When a neutral missing Hf atom (VHf) in Ti3HfCN3 [P4/mmm, tetragonal] (32 atoms per supercell) is calculated with GGA-PBE, the N(E) within ~0.4 eV of EF is 0.333 states/eV per atom. We ran GGA-PBEsol on Si2CO6 [C222, orthorhombic] (remark: doubtful) and found that its reciprocal of the direction-averaged inverse hole effective mass is 2.383 mₑ. When a two-dimensional structure of 3R-MoS2 [R3m, rhombohedral] (layer count 1) is calculated with DFT-LDA, the conduction band minimum below the vacuum level is 4.22 eV. When MoS2 (P63/mmc) is measured, the electron affinity is 4 eV. We ran GGA-PBEsol on TlInHfZrO6 [Cm, monoclinic] and found that its average distance from Zr to its 4 nearest neighbors is 1.974 Å and its average distance from Hf to its 4 nearest neighbors is 1.952 Å. We ran GGA-PBEsol on substitutional O on the N site (ON) (site 3 of 5) in GaAlB3N5 [R3m, rhombohedral] (5% O doping) and found that its a is 2.792 Å, its lattice parameter c is 35.06 Å, its average bond length at the dopant site (4 nearest neighbors) is 1.909 Å and its per-atom volume change ΔV/V0 is 0.828 %. We ran PBE+D3(BJ) on a two-dimensional structure of PtS2 [P-3m1, trigonal] (thickness of 3 layers) and found that its conduction band minimum below the vacuum level is 4.87 eV. We ran GGA-PBEsol on a (0001) thin film of Si3N4 (~7 Å thick) and found that its conduction band minimum below the vacuum level is 3.89 eV. We ran DFT-LDA on a (010)-oriented ordered Sc0.5In0.5N surface [Pmmn, orthorhombic] (9.0 Å thick) and found that its theoretical minimum direct energy gap is 1.964 eV. When InGaNSb [R3m, rhombohedral] is calculated with PET-MAD-S 1.6 (machine-learned potential) (remark: without LO-TO splitting), the top zone-centre optical mode is 559 1/cm. We ran GGA-PBE on substitutional Zn (ZnIn) in In [Im-3m, cubic] (1 out of 32) (remark: doubtful) and found that its N(E) within ~0.4 eV of EF is 0.524 states/eV per atom. We ran GGA-PBEsol on ordered Hf0.5Zr0.5Ge0.5Si0.5O4 [I-4, tetragonal] and found that its arithmetic mean of the Voigt and Reuss shear moduli is 98.16 GPa, its Young's modulus (Voigt–Reuss–Hill average) is 258.7 GPa, its elastic modulus C11 is 422.5 GPa, its elastic modulus C12 is 191.5 GPa, its elastic modulus C13 is 146.9 GPa and its elastic modulus C33 is 337.1 GPa. When a neutral missing Li atom (VLi) in a sheet of LiOH (24 atoms per supercell) is calculated with WC, the net spin magnetisation per cell is 1 μ_B and the largest local magnetic moment (spin contribution) is 0.215 μ_B. We ran MS2 on a (11-20)-oriented AlGaMgO4 surface [R3m, rhombohedral] (4.7 Å thick) and found that its IP is 6.63 eV. We ran LAK on the (001) surface of epsilon-FeSi [P213] (6.6 Å film) (remark: doubtful) and found that its work function is 4.58 eV. When Ga4AlAs5 [Cm] is calculated with GGA-PBEsol, the theoretical largest Eg near the Fermi energy is 0.836 eV and the theoretical energy of the lowest unoccupied state relative to the highest occupied state is 0.836 eV. Experimentally, Al0.2Ga0.8As (alloy, F-43m) has a band gap of 1.76 eV (film, low temperature, -400 mV bias, photocurrent onset). We ran RPBE+D3 on a (11-20)-oriented ordered Mg0.5Cd0.5S0.5Te0.5 surface [R3m, rhombohedral] (4.3 Å thick) and found that its conduction band minimum below the vacuum level is 3.24 eV. We ran GGA-PBEsol on NbPSe [C2/m, monoclinic] and found that its atomic volume is 17.0 Å3/atom. Measurements on NbPSe (Immm) find a volume of 17.15 Å³/atom (diffraction). When a (100)-oriented Y3Au2 surface [P4/mbm, tetragonal] (12.1 Å thick) is calculated with DFT-LDA, the work function is 3.71 eV. We ran SevenNet-0 (machine-learned potential) on neutral interstitial F (F_{i}) in Li6ZnCl8 [Fm-3m, cubic] (30-atom supercell, referenced to the pure elements) and found that its E_form is -0.66 eV. We ran GGA-PBEsol on orthorhombic PtSi and found that its a is 5.574 Å, its b-axis lattice constant is 3.599 Å, its lattice parameter c is 5.920 Å, its crystal density is 12.48 g/cm3, its average nearest-neighbor distance is 2.420 Å and its minimum atomic pair distance r_min is 2.420 Å. In experiments on it, a = 5.595, b = 3.603, c = 5.932 Å (diffraction, on the paper's own axes) and the density is 12.4 g/cm³ (300 K). We ran MEAM (force field) on CrNi3 [I4/mmm] (remark: not the ground state) and found that its atomic volume is 11.1 Å3/atom. We ran PET-MAD-S 1.6 (machine-learned potential) on In3PSb2 [P3m1, trigonal] and found that its elastic modulus C44 is 19.60 GPa. We ran PET-OMat-S (machine-learned potential) on ordered Mg0.5Zn0.5Te [P3m1, trigonal] and found that its atomic volume is 32.1 Å3/atom. When a two-dimensional structure of WS2 is calculated with HSEsol, the conduction band minimum below the vacuum level is 3.65 eV.